First-principles data

At the PET-OMAD-S (machine-learned potential) level, tetragonal CdCsNaS2 (I-4m2, No. 119) shows a lowest optical phonon at the zone centre (negative if imaginary) of 41.22 cm⁻¹. At the PBEsol level, trigonal O6Pd2Zr (P-31m, No. 162) shows a lowest optical phonon at the zone centre (negative if imaginary) of 193.9 cm⁻¹. According to r2SCAN, tetragonal GaSnV4 (P4/mmm, No. 123) (in the unit cell of V4GaGe) has a lowest optical phonon at the zone centre (negative if imaginary) of 129.3 cm⁻¹. According to r2SCAN, hexagonal NbRu3 (P6_3/mmc, No. 194) has a lowest optical phonon at the zone centre (negative if imaginary) of -82.25 cm⁻¹. At the r2SCAN level, rhombohedral H2KRb (R3m, No. 160) shows a lowest optical phonon at the zone centre (negative if imaginary) of 62.09 cm⁻¹, a mean electronic relative permittivity of 2.633, a long-wavelength refractive index (mean over directions) of 1.623 and a birefringence (extraordinary less ordinary index) of 0.013. At the MACE-MPA-0 (machine-learned potential) level, monoclinic Be3SeTe3Zn (Pm, No. 6) shows a lowest optical phonon at the zone centre (negative if imaginary) of 54.95 cm⁻¹. In experiments on unstrained SiC (3C, F-43m), the electronic permittivity is 6.38 (infrared transmission). In experiments on unstrained SiC (4H, P63mc), the refractive index is 2.6. According to PBEsol, 8H-carborundum ([1-100] axis strained uniaxially by +3%) has a lowest optical phonon at the zone centre (negative if imaginary) of 107.5 cm⁻¹, a mean electronic relative permittivity of 7.236 and a long-wavelength refractive index (mean over directions) of 2.690. According to PET-OMat-S (machine-learned potential), rhombohedral Ca3Ga2Mg6Sr (R3m, No. 160) has a lowest optical phonon at the zone centre (negative if imaginary) of 52.45 cm⁻¹. According to r2SCAN, rhombohedral BeSe5Zn4 (R3m, No. 160) has a lowest optical phonon at the zone centre (negative if imaginary) of 40.52 cm⁻¹, a mean lattice thermal conductivity at 300 K of 14.09 W/(m K), a lattice thermal conductivity across the c axis at 300 K of 15.10 W/(m K) and a mean lattice thermal conductivity at 300 K with a single isotope of each element of 14.81 W/(m K). At the r2SCAN level, hexagonal NiSn (P6_3/mmc, No. 194) (in the unit cell of PtSn) shows a lowest optical phonon at the zone centre (negative if imaginary) of 83.04 cm⁻¹. At the r2SCAN level, Nb4Mn (I4/m) (+3% biaxial strain in the (001) plane) shows a lowest optical phonon at the zone centre (negative if imaginary) of 147.2 cm⁻¹. In the lab, CdSiP2 (I-42d) shows a thermal conductivity of 13.6 W/(m K) (chalcopyrite, single crystal) and a thermal conductivity of 13.6 W/(m K) (295 K). According to PBEsol, cadmium silicon diphosphide chalcopyrite has a lowest optical phonon at the zone centre (negative if imaginary) of 63.92 cm⁻¹, a mean lattice thermal conductivity at 300 K of 12.06 W/(m K), a lattice thermal conductivity across the c axis at 300 K of 12.45 W/(m K), a lattice thermal conductivity along the c axis at 300 K of 11.28 W/(m K) and a mean lattice thermal conductivity at 300 K with a single isotope of each element of 12.42 W/(m K). At the r2SCAN+D3(BJ) level, α-arsenic(III) telluride shows a lowest optical phonon at the zone centre (negative if imaginary) of 38.23 cm⁻¹. According to PBEsol, tetragonal Mg3Se5Zn2 (I-4m2, No. 119) ([110] axis strained uniaxially by +1%) has a lowest optical phonon at the zone centre (negative if imaginary) of 46.08 cm⁻¹, a mean electronic relative permittivity of 5.684 and a long-wavelength refractive index (mean over directions) of 2.384. According to PET-OMAD-S (machine-learned potential), Cd3Sn2Te5 (C2/m) has a lowest optical phonon at the zone centre (negative if imaginary) of 32.04 cm⁻¹. According to r2SCAN, InAsS (P21/m) (remark: doubtful: differences from other cells or methods may come from unequal k-meshes, smearings or other settings) has a lowest optical phonon at the zone centre (negative if imaginary) of -30.56 cm⁻¹.